First-principles data

LiTaOsGe [F-43m] / mBEEF / V/N 13.8 Å^3/atom
Ni2B (dinickel boride) [#140], (001) biaxial strain, ε = -2% / DFT-PBEsol (remark: without LO-TO splitting) / ω_max(Γ) 533 cm⁻¹
Ti-Au compound Ti3Au [#123], (001) biaxial strain, ε = +1% / DFT-r2SCAN / V/N 17.1 Å^3/atom; vs observed: unstrained Ti3Au (Pm-3m): volume 17.83 Å³/atom (diffraction)
Hf-Ru-Pd-Ga compound HfRuPdGa [#119] / DFT (LDA) / V/N 15.0 Å^3/atom
Mn-Fe-Ni compound Mn2FeNi [#25], 4 GPa / DFT-r2SCAN / softest optical mode frequency at q = 0 (negative if unstable) 148.8 cm⁻¹
ordered GeS0.8Te0.2 [#12] / PET-OMAD-S (machine-learned potential) / softest optical mode frequency at q = 0 (negative if unstable) -92.65 cm⁻¹
Sc2GeMoO8 [I-4] / DFT-PBEsol / formation energy per atom -2.63 eV per atom
francium palladium hydride Fr2PdH6 [#225] / optB86b-vdW (remark: without LO-TO splitting) / ω_max(Γ) 1883 cm⁻¹
half-Heusler ZrRhBi, (001) biaxial strain, ε = -2% / MACE-MPA-0+D3(BJ) (machine-learned potential) / V/N 21.2 Å^3/atom
SnCd3SSe3 [#160], 0.5 GPa / DFT-r2SCAN (remark: without LO-TO splitting) / ω_max(Γ) 224 cm⁻¹
ordered Ga0.2Al0.8P [#160] / PET-OMAD-S+D3(BJ) (machine-learned potential) / V/N 19.9 Å^3/atom
CdInGaTe2S2 [#1] / DFT-PBEsol (remark: without LO-TO splitting) / ω_max(Γ) 320 cm⁻¹
Y2Cu3Si [R-3m] / HSE12s / V/N 17.4 Å^3/atom
scandium oxide Sc6O [#162], 1 GPa / DFT-HSE06 / V/N 20.8 Å^3/atom
magnesium iridium antimonide Mg2Ir3Sb [#164] / DFT-HSE06 / incompressibility 193 GPa
Mo2In3Sb [Fmm2] / SOGGA11 / formation energy per atom 0.11 eV per atom
Ti3InZn2 [P4/mmm] / DFT-PBEsol / V/N 16.0 Å^3/atom
ordered CaS0.5Te0.5 [#166] / DFT-HSE06 / theoretical E_g (direct) 3.148 eV
Ta-Ag-Cu compound TaAgCu2 [#123] / DFT-r2SCAN (remark: doubtful) / electrical resistivity at 300 K 26.6 micro-ohm cm
chalcopyrite copper indium sulfide [#122], (001) biaxial strain, ε = +1.5% / DFT-HSE06 / theoretical energy band gap 1.17 eV; vs observed: unstrained CuInS2 (chalcopyrite, I-42d): band gap 1.55 eV
GdGaO3 [C2/m] / SevenNet-0 (machine-learned potential) (remark: doubtful: the cell and its end members may not have kept one structure) / mixing energy relative to Ga2O3 and Gd2O3 in the C2/m structure 110.8 meV/atom
BaPtWO6 [P312] / DFT-PBEsol / softest optical mode frequency at q = 0 (negative if unstable) 80.58 cm⁻¹ / mean electronic dielectric constant ε_∞ 5.172 / n_∞ (orientational average) 2.274 / Δn (n_e − n_o) -0.557
Hf2PtSe6 [P-3m1] / rVV10 / V/N 24.7 Å^3/atom
Mg-Zr-Cu compound MgZr2Cu [#99] / DFT-r2SCAN / DOS near E_F (about ±0.2 eV) 0.532 states/eV per atom / mean Fermi speed 4.044 10⁵ m/s / direction-averaged ω_p 3.830 eV / in-plane Drude plasma frequency 3.929 eV / ħω_p,c 3.624 eV / bulk resistivity × MFP, directional mean 17.87 10⁻¹⁶ Ω m²
rock-salt gallium(II) telluride, ε_[111] = -1%, uniaxial / revTPSS / DOS near E_F (about ±0.2 eV) 0.393 states/eV per atom / mean Fermi speed 11.55 10⁵ m/s / E_strained − E_unstrained 0.235 meV/atom / uniaxial stress (tension positive) -0.344 GPa
Mg3ZnSTe3 [#160] / r2SCAN+D3(BJ)-ATM / formation energy per atom -1.02 eV per atom
Ca-Au-Ag compound CaAu2Ag2 [#139] / DFT-HSE06 / DOS near E_F (about ±0.2 eV) 0.311 states/eV per atom
rock-salt mercuric sulfide / DFT (LDA) / DOS near E_F (about ±0.2 eV) 0.457 states/eV per atom / mean Fermi speed 6.179 10⁵ m/s
Cu2HgSiSe4 [#121], (001) biaxial strain, ε = -4.5% / DFT-HSE06 / theoretical E_g (direct) 1.288 eV / E_strained − E_unstrained 23.86 meV/atom / average in-plane stress (σ_xx + σ_yy)/2 (tensile > 0) -3.868 GPa
Ni3PtSi8 [Pm-3m] / OFR2 / formation energy per atom -0.35 eV per atom
TlSbCl6 [#12] / DFT (LDA) / electron effective mass m* 1.16 m_e
Sc-Pd-Cu compound ScPd2Cu [#123] / BEEF-vdW / DOS near E_F (about ±0.2 eV) 0.436 states/eV per atom / mean Fermi speed 2.404 10⁵ m/s